Rb2Au3Tl (Pmma): calculated and measured properties

Volume. Measurements give 28.76 Å³/atom (293 K, diffraction). Calculations give 28.89 Å³/atom with HSEsol, 28.77 Å³/atom with r2SCAN+rVV10, 31.21 Å³/atom with GGA-PBE and 29.71 Å³/atom with r²SCAN.